{"formula": "cubic ordered Mg0.75Zn0.25O", "sg": "Pm-3m, No. 221", "xc": "PBEsol", "calculated min. direct gap [eV]": 3.335}
{"formula": "α-quartz SiO2", "sg": "P3121", "case": "-3% biaxial strain in the (0001) plane", "xc": "LDA", "calculated min. direct gap [eV]": 6.000, "observed": "unstrained SiO2 (P42/mnm): optical gap 8.75 eV (single crystal, 290 K, optical absorption threshold)"}
{"formula": "SnGeSi2O8", "sg": "P1", "case": "-0.75% uniaxial strain along [001]", "xc": "HSE06@PBE", "calculated min. direct gap [eV]": 5.378}
{"formula": "monoclinic SnWO5", "sg": "Cm, No. 8", "case": "ε_biax = +0.75% in the (001) plane", "xc": "r²SCAN", "calculated min. direct gap [eV]": 2.629}
{"formula": "ZrSiO4", "sg": "P-4m2", "xc": "HSE06", "calculated min. direct gap [eV]": 3.947}
{"formula": "monoclinic ordered Ga1.5Al0.5BN3", "sg": "Cm, No. 8", "xc": "HSE06@PBE", "calculated min. direct gap [eV]": 4.225}
{"formula": "monoclinic ordered Hf0.25Zr0.5Ti0.25O2", "sg": "Pm, No. 6", "case": "ε_biax = -1.5% in the (001) plane", "xc": "r²SCAN", "calculated min. direct gap [eV]": 4.060}
{"formula": "MgCdAl4O8", "sg": "F-43m", "case": "-1.5% biaxial strain in the (001) plane", "xc": "PBE", "calculated min. direct gap [eV]": 3.538}
{"formula": "InGaAl2P4", "sg": "P3m1", "case": "+1.5% biaxial strain in the (0001) plane", "xc": "PBE0", "calculated min. direct gap [eV]": 2.441}
{"formula": "ilmenite-type NaBiO3", "case": "under 6 GPa pressure", "xc": "PBE+D3(BJ)", "calculated min. direct gap [eV]": 1.424}
{"formula": "orthorhombic Ta2O5", "sg": "Pmm2, No. 25", "case": "(001) in-plane biaxial strain of +3%, no out-of-plane cell relaxation", "xc": "PBEsol", "calculated min. direct gap [eV]": 2.422, "observed": "unstrained Ta2O5 (Amm2): band gap 4.0 eV (powder, diffuse reflectance)"}
{"formula": "rock-salt LiH", "case": "+1.6% [111] uniaxial strain", "xc": "PBEsol", "calculated min. direct gap [eV]": 2.736}
{"formula": "Pb2SnS2Te", "sg": "I4mm", "xc": "PBEsol+SOC", "remark": "doubtful: the gap is so narrow that the bands may be crossed or inverted", "calculated min. direct gap [eV]": 0.460}
{"formula": "tetragonal Ba2TiSnO6", "sg": "P4/mmm, No. 123", "case": "ε_biax = -1.5% in the (001) plane", "xc": "HSE06", "calculated min. direct gap [eV]": 4.199}
{"formula": "Li5Cl4Br", "sg": "I4/mmm", "case": "at 4 GPa", "xc": "PW91", "calculated min. direct gap [eV]": 6.215}
{"formula": "orthorhombic LaAlPAs", "sg": "Pmm2, No. 25", "xc": "HSE06@PBE", "calculated min. direct gap [eV]": 0.861}
{"formula": "trigonal MgZn2O3", "sg": "P3m1, No. 156", "case": "17% unlike-species pairs, P3m1 ordering", "xc": "PBE+D3(BJ)", "calculated min. direct gap [eV]": 1.175, "observed": "MgZn2O3 (alloy, P63mc): band gap 3.99 eV (film, optical transmission)"}
{"formula": "tetragonal WS3", "sg": "P4/ncc, No. 130", "xc": "PW91", "calculated min. direct gap [eV]": 0.967}
{"formula": "moissanite-6H (SiC)", "case": "relaxed from P63mc", "xc": "HSE06", "calculated min. direct gap [eV]": 4.207, "observed": "SiC (cubic, F-43m): smallest direct gap 6.0 eV (300 K)"}
{"formula": "rhombohedral ordered ZnS0.5Se0.5", "sg": "R3m, No. 160", "xc": "PBE0@PBE", "calculated min. direct gap [eV]": 3.083}
{"formula": "monoclinic ordered Sc0.75Al0.25N", "sg": "C2/m, No. 12", "xc": "r²SCAN", "calculated min. direct gap [eV]": 1.728}
{"formula": "YTaO4", "sg": "P-4m2", "case": "at 12 GPa", "xc": "revTPSS", "calculated min. direct gap [eV]": 2.797, "observed": "YTaO4 (C2/c) at ambient pressure: optical gap 5.0 eV (single crystal, absorption edge from Tauc plots of polarized transmittance)"}
{"formula": "SnGe3Se4", "sg": "Pm", "case": "-3% biaxial strain in the (001) plane", "xc": "PBE0", "remark": "doubtful: the step to a band edge, which was taken from another method's bands, may not hold here", "calculated min. direct gap [eV]": 1.490}
{"formula": "SrSbSe2F", "sg": "P4/nmm", "case": "+1.2% biaxial strain in the (001) plane", "xc": "HSE06", "remark": "doubtful: the step to a band edge, which was taken from another method's bands, may not hold here", "calculated min. direct gap [eV]": 0.170}
{"formula": "trigonal CdGe2I6", "sg": "P-3m1, No. 164", "xc": "HSE06@PBE", "calculated min. direct gap [eV]": 2.689}
{"formula": "cubic SrSeO4", "sg": "F-43m, No. 216", "xc": "PBEsol", "calculated min. direct gap [eV]": 3.008}
{"formula": "wurtzite AlSb", "case": "ε_biax = +1% in the (11-20) plane", "xc": "GW (G0W0@PBEsol)", "calculated min. direct gap [eV]": 1.459, "observed": "unstrained AlSb (phase not stated): smallest direct gap 2.3 eV (0 K, at zone centre)"}
{"formula": "beta-Ge3N4", "case": "(0001) in-plane biaxial strain of +3%, no out-of-plane cell relaxation", "xc": "HSE06@PBE", "calculated min. direct gap [eV]": 2.729}
{"formula": "hexagonal NaS", "sg": "P63/mmc, No. 194", "case": "under 6 GPa pressure", "xc": "HSE06@PBE", "calculated min. direct gap [eV]": 2.462}
{"formula": "orthorhombic ZrSi2O6", "sg": "C222, No. 21", "xc": "HSEsol", "calculated min. direct gap [eV]": 6.903}
{"formula": "tetragonal ordered PbZr0.5Ti0.5O3", "sg": "I4mm, No. 107", "case": "ε_biax = -1.5% in the (001) plane", "xc": "WC", "calculated min. direct gap [eV]": 2.737}
{"formula": "Mg3Cd5S7Se", "sg": "P3m1", "xc": "optB88-vdW", "calculated min. direct gap [eV]": 1.170}